Simulation summary

Bi₂O₂Se (I4/mmm, #139) / PBE0 / electronic permittivity: 10.1 [experimental value: electronic permittivity = 13.3 (single crystal, in the basal plane, infrared reflectivity fit)]
aragonite (CaCO₃), geometry optimized with r2SCAN / r²SCAN with independent particles and HSE06's gap / electronic permittivity: 2.77 [experimental value: CaCO3 (R-3c): electronic permittivity = 2.63 (in the basal plane, infrared reflectance)]
NaBrO₃ (P2₁3, #198), geometry: r2SCAN-rVV10 / r2SCAN meta-GGA / electronic permittivity: 2.73
cubic CoO (Fm3̄m, #225) / PBE0 / electronic permittivity: 4.87 [experimental value: electronic permittivity = 5.3 (experimental column of Table I)]